Simulation summary

At the PBE level, HfSiC2 (space group P-4m2, tetragonal) (+2% biaxial strain in the (001) plane) shows a volume of 13.6 Å^3/atom. At the PET-OMat-S (machine-learned potential) level, TaRhAl2 (space group P4/mmm) shows a volume of 15.4 Å^3/atom. At the PBEsol level, zinc-blende CdSe (space group F-43m) (-2.4% uniaxial strain along [001], other dimensions held) shows a harmonic average of the effective mass of holes over crystal directions of 0.122 m_e, a strain energy per atom of 3.443 meV per atom and a uniaxial stress σ (positive in tension) of -1.542 GPa. Measurements on unstrained CdSe (P63mc) find a hole mass of 0.6 m_e. According to vdW-DF, LaRh3B (space group Pm-3m, cubic) has a calculated bandgap of 0.00 eV. In experiments on it, the band gap is 0 eV (a metal, no gap). According to PET-OMAD-S (machine-learned potential), TlCu2Se2 (space group I4/mmm, tetragonal) has a C44 of 17.27 GPa, a Poisson's ratio from the Hill-averaged bulk and shear moduli of 0.326, a polycrystalline longitudinal sound velocity of 2.890 km/s, a speed of sound (shear waves, polycrystal) of 1.468 km/s and a Debye temperature ΘD from the average sound velocity of 180.1 K. According to WC, CoCuAl2 (space group Fm-3m, cubic) has a calculated bandgap of 0.00 eV. At the AM05 level, ordered Ge0.75Sn0.25 (space group P-4m2, tetragonal) shows a calculated bandgap of 0.00 eV. According to PET-OMAD-S (machine-learned potential), GaAl2As3 (space group I-4m2) has a VRH shear modulus G of 36.57 GPa, a Hill Young's modulus EH of 92.61 GPa, a Poisson's ratio from the Hill-averaged bulk and shear moduli of 0.266, an empirical Vickers hardness estimate of 5.522 GPa, a polycrystalline longitudinal sound velocity of 5.215 km/s and a speed of sound (shear waves, polycrystal) of 2.944 km/s. At the PET-OMAD-S (machine-learned potential) level, BaGaSiH (space group P3m1, trigonal) shows a VRH shear modulus G of 35.97 GPa, a Hill Young's modulus EH of 86.80 GPa, a C11 of 117.9 GPa, a C12 of 29.93 GPa, a C13 of 27.34 GPa and a C33 of 60.86 GPa. At the PBEsol level, WZ InP shows a harmonic average of the effective mass of holes over crystal directions of 0.145 m_e, a VRH shear modulus G of 31.94 GPa, a Hill Young's modulus EH of 82.63 GPa, a C11 of 112.9 GPa and a C12 of 48.91 GPa. Experimentally, InP (F-43m) has a shear modulus of 34.3 GPa (isotropic average of measured elastic constants). Experimentally, InP (P63mc) has a hole mass of 0.25 m_e (nanostructure, in the basal plane, magneto-photoluminescence up to 29 T). Experimentally, InP (zincblende, F-43m) has a Young's modulus of 92 GPa (single crystal, 300 K, any direction within (111) plane, derived from measured elastic constants, ultrasound velocity). At the PBEsol level, tetragonal PbTiO3 (space group P4mm) (remark: without LO-TO splitting) shows a maximum zone-center phonon frequency (no LO-TO splitting) of 653 1/cm. Measurements on it find a highest zone-centre phonon of 794 cm⁻¹ (tetragonal, single crystal, A1(LO3) mode, Raman). At the r²SCAN+SOC level, TiWRuCu (space group P4mm) shows a near-Fermi-level density of states (DOS, window half-width ≈ 0.2 eV) of 0.406 states/eV per atom and an avg. Fermi velocity vF of 3.872 10⁵ m/s. According to r2SCAN, TiMoN2 (space group Imm2, orthorhombic) (-0.8% biaxial strain in the (001) plane) has a volume of 9.7 Å^3/atom. According to PBEsol, ordered Ga0.5Al0.5As (space group P3m1, trigonal) (+1.2% uniaxial strain along [0001]) has a strain energy per atom of 1.373 meV per atom and a uniaxial stress σ (positive in tension) of 1.613 GPa. According to PBEsol, Li3Sb (space group Fm-3m, cubic) (-2.25% uniaxial strain along [111]) has a calculated bandgap of 0.64 eV. As measured, unstrained Li3Sb (β, Fm-3m) has a band gap of 1.25 eV. At the WC level, TiSb2 (space group I4/mcm, tetragonal) (+1% biaxial strain in the (001) plane) (remark: doubtful) shows a near-Fermi-level density of states (DOS, window half-width ≈ 0.2 eV) of 0.283 states/eV per atom.